SCAN gives PtVHf2Si4 (Pm) (+2% axial strain in the [100] direction) a density of states within about 0.2 eV of the Fermi level of 0.463 states/eV per atom.
PBEsol predicts that TaLaBa2O6 (C2/m) ((001)-plane biaxial strain: +2%, cell clamped out of plane) has a mean distance to the nearest neighbour of 2.197 Å, a shortest distance from Ta to its first shell of neighbours of 2.017 Å and a longest distance from Ta to its first shell of neighbours of 2.020 Å.
PBE+U predicts that CdS2V2O10 (Fddd) has a lattice constant a of 7.577 Å, a lattice constant b of 11.76 Å and a lattice constant c of 16.41 Å.
PBEsol predicts that B3NPAs (P3m1) has a formation energy of -0.08 eV/atom.
revPBE+D3 predicts that SnGeO4 (Pmn21) (+1% uniaxial strain along [100]) has a mean electron effective mass of 0.16 m_e.
PBEsol gives Ag2KPS4 (I-42m) a volume of 21.9 Å³/atom. Measurements on it find a volume of 22.56 Å³/atom (diffraction).
PET-OMAD-S (machine-learned potential) gives Sn4Ag3Pt (P2/m) a lowest optical phonon at the zone centre (negative if imaginary) of 38.93 cm⁻¹.
mBJ gives SnAl2Ga2O8 (C2/m) a hole mass (harmonic mean over directions) of 3.247 m_e.
PBE gives Heusler Fe2MnGe (remark: not the ground state) a lowest optical phonon at the zone centre (negative if imaginary) of 222.2 cm⁻¹.
WC predicts that CsCl-type ScMg has a volume of 22.6 Å³/atom.
PBE gives ZrTaC (P3m1) (in the TaVC lattice) a density of states within about 0.2 eV of the Fermi level of 0.636 states/eV per atom and a mean Fermi velocity of 3.862 10⁵ m/s.
GFN1-xTB (tight binding) gives PbSi3C2Ge2 (Cmm2) (P = 5 GPa) a density of states within about 0.2 eV of the Fermi level of 0.256 states/eV per atom.
PBEsol predicts that NiPdFeMn (P3m1) has a density of states within about 0.2 eV of the Fermi level of 1.284 states/eV per atom, a mean Fermi velocity of 2.679 10⁵ m/s, a Drude plasma energy (mean over directions) of 5.344 eV, a Drude plasma energy (in the basal plane) of 5.984 eV, a Drude plasma energy (along c) of 3.753 eV and a resistivity times mean free path, ρλ (mean over directions) of 5.951 10⁻¹⁶ Ω m².
PBE gives Sn7Si5 (P3m1) ((0001)-plane biaxial strain: -3%, cell clamped out of plane) a mean distance to the nearest neighbour of 2.566 Å, a shortest distance from Si to its first shell of neighbours of 2.347 Å and a longest distance from Si to its first shell of neighbours of 2.603 Å.
PBEsol predicts that NbTiN2 (P-6m2) (+1% axial strain in the [0001] direction) has a mean transverse strain of -0.193 %.
PBE+U gives EuTmB12 (P4/mmm) a formation energy of -0.41 eV/atom.
r2SCAN gives Co6AgNi (P-6m2) a calculated band gap of 0.00 eV.
r2SCAN gives MoTaN (P4/nmm) a density of states within about 0.2 eV of the Fermi level of 0.255 states/eV per atom.
PET-OMat-S (machine-learned potential) predicts that Ni3Co4TiSi4 (Pm) has a lowest optical phonon at the zone centre (negative if imaginary) of 84.96 cm⁻¹.
PBEsol predicts that Ni2FeMnP2 (Pmn2_1) ((001) plane strained biaxially by +1%) has a lattice constant a of 3.503 Å, a lattice constant b of 5.592 Å, a lattice constant c of 6.602 Å, a density of 7.452 g/cm³, a mean distance to the nearest neighbour of 2.183 Å and a shortest distance from Mn to its first shell of neighbours of 2.247 Å.
PBE+D3(BJ) gives AsSbSTe2 (R3m) (at 4 GPa) (remark: without LO-TO splitting) a highest zone-center phonon frequency of 221 cm-1.
GW (G0W0@PBE) gives CuAu-I AlGaAs2 a calculated band gap of 1.77 eV.
PBEsol predicts that wolframite-type TaGaO4 has a static dielectric constant of 22.1.
HSEsol gives InScN2 (P4/mmm) (-1% axial strain in the [001] direction) a calculated smallest direct gap of 2.194 eV.